Formula; Space group; Functional; Remark; Calculated band gap [eV]; observed
CsZnI₃; Cmc2₁; HSE06; -; 4.08; -
Mg₃Al₂Se₆; R-3m; r²SCAN+rVV10; -; 1.86; -
CsCl-type MnHg; -; revTPSS; -; 0.00; band gap 0 eV (metallic, no gap)
ludwigite-type Cu₂GaO₂(BO₃); -; r²SCANh; -; 2.99; -
antifluorite Li2Se; Fm-3m; HSE06; -; 3.82; -
MgBeSi₂As₄; I-4; HSE06; -; 1.78; -
HgZn₃Te₄; Pmn2₁; DD-RSH-CAM with spin-orbit coupling; -; 1.76; -
NaCaBiF₆; P3; HSE06; -; 6.51; -
Sr₂ZnS₃; Pnma; DD-r²SCANH with spin-orbit coupling; -; 4.04; -
Li5InS4; Pmmn; HSE06; -; 4.01; -
Ba2MgSi2O7; C2/c; HSE06; -; 6.32; Ba2MgSi2O7 (phase not stated): band gap 7.44 eV (approximate, host of Eu-doped phosphor, photoluminescence excitation)
Zn₂SiTe₄; I-4; HSE06; -; 1.69; -
YTa₂N₄; Pnma; r2SCAN; -; 0.00; -
AgHg₂AlS₄; I-42m; HSE06; -; 1.57; -
TbScO3; Pnma; HSE06; 4f levels left out; 6.34; TbScO3 (Pnma): optical gap 5.61 eV (extrapolated as a direct edge, at an unstated temperature, by spectroscopic ellipsometry, on a film)
K2NiF4-type CaNdAlO₄; I4mm; HSE06; 4f levels left out; 4.61; -
Ga8As7P; F-43m; HSE06; -; 1.43; -
KZnP; P6₃/mmc; DD-r²SCANH with spin-orbit coupling; -; 2.02; -
orthorhombic indium monosulfide; -; HSE06+D3; -; 1.76; band gap 1.9 eV (orthorhombic)
Zn₃MnS₄; I-42m; HSE06; -; 3.32; -
CaY₂O₄; Cmce; HSE06; -; 4.47; -
BaSrPtZn; Amm2; r2SCAN; -; 0.00; -
Mg₄CdSe₅; I-4; r²SCAN+rVV10; -; 2.79; -
CsErO2; P63/mmc; GW (G0W0@r²SCAN); 4f levels left out; 4.90; -
Cu₄Mo₅O₁₇; P-1; r²SCAN+U; -; 1.29; -
La4Sb3S; P2/c; r²SCAN+rVV10; -; 0.00; -
Tm₂Ir₉B₆; P6/mmm; r2SCAN; 4f levels left out; 0.00; -
Sb4Te3S3; R3m; HSE06+D3; without spin-orbit coupling; 0.33; -
CdVO₃Cl; Pnma; HSE06; -; 4.09; -
Ba₃Ga₂N₄; Pnna; HSE06; -; 2.65; -
Pt₂Bi₃Sb; P2₁; r2SCAN; -; 0.00; -
hetaerolite (zinc manganite); -; HSE06; -; 3.00; band gap 1.7 eV (spinel, p-type)